Simulation summary

We ran r2SCAN on Cl substituting for O in Y5Ge3O in P63/mcm (1 in 4) and found that its D(E) averaged from about 0.4 eV below to about 0.4 eV above EF is 0.459 states/eV per atom. We ran LDA on tellurium substituting for sulfur (Te_S) in monoclinic ZrPS in C2/m (substituted fraction x = 1/10) and found that its D(E) averaged from about 0.4 eV below to about 0.4 eV above EF is 0.210 states/eV per atom. We ran HSE06 on the (100) surface of SrMgPtGa2 in Imm2 (4.4 Å film) (remark: doubtful: it includes the strain energy of another functional's geometry) and found that its surface formation energy is 0.83 J/m2. We ran PBEsol on monoclinic RbKScSbTe4 in P2/m and found that its polycrystalline shear wave velocity is 1.915 km/s and its Debye temperature from elastic constants is 195.4 K. When a 2D sheet of monoclinic MgSb2F8 in C2/m (1L) is calculated with HSE06+D3, the cleaving energy is 0.27 J/m2. We ran HSE06 on the (110) surface of BaCaZnIn in F-43m (5.5 Å film) and found that its D(E) averaged from about 0.2 eV below to about 0.2 eV above EF is 0.837 states/eV per atom. We ran MACE-MPA-0 (machine-learned potential) on monoclinic Mg6SSe5 in C2/m (remark: without LO-TO splitting) and found that its highest optical phonon frequency at Γ is 314 cm^-1. When a (010)-cut slab of Ag2Cu2TeO6 (about 9 Å thick, orientation given in the ordered crystal's axes, with cobalt in place of the outermost copper) is calculated with HSE06, the ionization potential (IP) is 5.83 eV. We ran HSE06 on arsenic substituting for sulfur (As_S) (site 2 of 7) in monoclinic Ag4CdGe2S7 in Cc (substituted fraction x = 1/14) and found that its computed largest spacing between adjacent energy levels near the Fermi level is 0.806 eV, its computed E_LUMO − E_HOMO is 0.806 eV, its total spin moment per cell is 1 μ_B and its maximum local spin moment is 0.312 μ_B. When phosphorus substituting for silicon (P_Si) in stishovite (silica) in P42/mnm (substituted fraction x = 1/8) is calculated with SCAN+rVV10, the computed largest spacing between adjacent energy levels near the Fermi level is 2.699 eV and the computed E_LUMO − E_HOMO is 0.051 eV. Measurements on undoped SiO2 (P42/mnm) find an optical gap of 8.75 eV (single crystal, 290 K, optical absorption threshold). When the (10-10) surface of Sc4PtCu2Ga in R-3m (4.0 Å film) is calculated with PBEsol, the D(E) averaged from about 0.2 eV below to about 0.2 eV above EF is 1.108 states/eV per atom. We ran PBEsol on a neutral calcium vacancy (V_Ca) (site 2 of 2) in tetragonal SrCa2YPd in P4/mmm (calculated in a cell of 30 atoms) and found that its D(E) averaged from about 0.4 eV below to about 0.4 eV above EF is 0.948 states/eV per atom. We ran PBEsol on strontium substituting for barium (Sr_Ba) in rhombohedral Ba3Cr2S6 in R-3c (substituted fraction x = 1/12) (remark: not the ground state) and found that its total spin moment per cell is 24 μ_B and its maximum local spin moment is 2.804 μ_B. When tetragonal ScRuPtSn in I-4m2 is calculated with HSE06, the D(E) averaged from about 0.4 eV below to about 0.4 eV above EF is 0.204 states/eV per atom. When a neutral Ca-on-Pd antisite (site 1 of 3) in Ca2Pd4Ga3Sb in P-4m2 (30-atom cell) is calculated with PBEsol, the D(E) averaged from about 0.4 eV below to about 0.4 eV above EF is 0.452 states/eV per atom. When Al substituting for In in rock-salt InP in Fm-3m (1 in 16) is calculated with r2SCAN, the D(E) averaged from about 0.4 eV below to about 0.4 eV above EF is 0.455 states/eV per atom. When Cu2Sb-type manganese aluminum germanide in P4/nmm is calculated with r2SCAN, the lattice parameter along the a axis is 3.859 Å and the unit-cell edge length c is 5.984 Å. As measured, MnAlGe (P4/nmm) has a = 3.91, c = 5.943 Å (tetragonal, X-ray diffraction). When hexagonal CrMo2CN2 in P-6m2 is calculated with mBEEF (remark: doubtful: it includes the strain energy of another functional's geometry), the formation energy is -0.23 eV/atom. We ran PBEsol on monoclinic Hf3Ta4C7 in Cm and found that its D(E) averaged from about 0.4 eV below to about 0.4 eV above EF is 0.261 states/eV per atom. We ran HSE06 on a (101)-oriented tetragonal Ba5CaMg4 surface in P4/mmm (8.4 Å thick layer) (remark: doubtful: it includes the strain energy of another functional's geometry) and found that its surface formation energy is 0.46 J/m2. We ran PBEsol on Fr2TlRhF6 in Fm-3m and found that its G_Hill is 14.74 GPa, its Young's modulus E in the Hill approximation is 39.38 GPa, its elastic tensor component C11 is 73.10 GPa, its elastic tensor component C12 is 23.30 GPa and its elastic tensor component C44 is 10.23 GPa. When iron substituting for cobalt (Fe_Co) in tetragonal YTi2Co2 in I4/mmm (substituted fraction x = 1/10) is calculated with LDA, the D(E) averaged from about 0.4 eV below to about 0.4 eV above EF is 0.894 states/eV per atom. We ran vdW-DF2 on La6IrTe2 in P-62m and found that its D(E) averaged from about 0.4 eV below to about 0.4 eV above EF is 1.247 states/eV per atom. We ran PET-OMAD-S (machine-learned potential) on monoclinic YPd2Au8 in C2/m and found that its incompressibility is 155 GPa. We ran vdW-DF-C09 on tellurium substituting for selenium (Te_Se) in Ni3In2Se2 shandite (substituted fraction x = 1/8) and found that its D(E) averaged from about 0.4 eV below to about 0.4 eV above EF is 0.539 states/eV per atom. When the (10-10) surface of Nb2CoAl3 in P63/mmc (13.3 Å film) is calculated with optB86b-vdW, the computed bandgap energy is 0.00 eV. We ran PBEsol on monoclinic Pd2Au3Sn2 in C2/m and found that its volume per atom is 17.8 Å³/atom. We ran N12 on orthorhombic Cu2GeSe3 (copper germanium selenide) in Cmc21 and found that its computed E_LUMO − E_HOMO is 0.078 eV. We ran PBEsol+SOC on a (001)-oriented monoclinic CoNi5 surface in P2/m (6.0 Å thick layer) and found that its surface formation energy is 2.23 J/m2. We ran r2SCAN+D3(BJ) on a neutral O vacancy (5-fold site) in MgSnO2 in Aem2 (32-atom cell, from the pure elements) and found that its defect formation energy is 5.95 eV. We ran r2SCAN on VO2 in C2/m and found that its mean separation ⟨d⟩ between vanadium and its 6 closest neighbors is 1.924 Å. We ran SCAN+rVV10 on the (010) surface of PbSn5Te6 in C2/m (20.1 Å film) and found that its electron affinity is 4.35 eV.